{"formula": "SnIn2Se4", "sg": "R-3m", "xc": "PET-OMat-S (machine-learned potential)", "remark": "doubtful: it includes the strain energy of another functional's geometry", "formation energy [eV/atom]": -0.47}
{"formula": "SrPtI6", "sg": "R-3m", "xc": "r²SCAN+D3(BJ)", "hole mass (harmonic mean over directions) [m_e]": 1.465}
{"formula": "Hf6CuTeSe", "sg": "P-6", "xc": "DFT-LDA", "density of states within about 0.2 eV of the Fermi level [states/eV per atom]": 0.503}
{"formula": "Pb3Ti2SnO9", "sg": "Cm", "case": "-3% uniaxial strain along [001]", "xc": "DFT (PBEsol)", "calculated band gap [eV]": 2.23}
{"formula": "CrB", "sg": "Cmcm", "xc": "PET-OMAD-S (machine-learned potential)", "volume [Å³/atom]": 8.1, "experimental value": "volume 8.55 Å³/atom (diffraction)"}
{"formula": "Mg2CdZn2Te5", "sg": "I-4m2", "xc": "DFT (PBEsol)", "calculated smallest direct gap [eV]": 1.333}
{"formula": "C14H12N2Se4", "sg": "P-1", "case": "at 2 gigapascals", "xc": "rVV10", "volume [Å³/atom]": 10.7}
{"formula": "Cu6GaSb", "sg": "Pmm2", "xc": "PET-OMat-S (machine-learned potential)", "remark": "without LO-TO splitting", "highest zone-center phonon [cm-1]": 221}